At the PBE level, the (001) surface plane of Cd1 O3 Sn1 (C2/m) (7.2 Å film) shows an ionization energy of 7.57 eV. According to PBE, the (112̄0) surface plane of C3 Ge1 Si3 Sn1 (P3m1) (3.4 Å film) has an ionization energy of 4.81 eV. According to HSE06@PBE, the (110) surface plane of Ga1 P1 (3.9 Å film) has an ionization energy of 6.07 eV. Measurements on the (110) surface of Ga1 P1 (F-43m) find an ionisation energy of 5.95 eV ((110) face). At the PBE level, the (112̄0) surface plane of wurtzite BN (7.7 Å film) shows an ionization energy of 6.64 eV. According to PBEsol, the (100) surface of Zn5S3Te2 (C2) (4.5 Å film) has an ionization energy of 5.90 eV. At the PBEsol+D3(BJ)-ATM level, a two-dimensional crystal of S1 Se1 W1 (R3m) (1 layer) (remark: doubtful) shows an ionization energy of 5.08 eV. At the PBE+D3 level, a sheet of CdBrI (P3m1) (1 layer) (remark: doubtful) shows an ionization energy of 6.50 eV. According to optB88-vdW, a two-dimensional crystal of S1 Te1 W1 (P6₃mc) (2 layers) (remark: doubtful) has an ionization energy of 3.17 eV.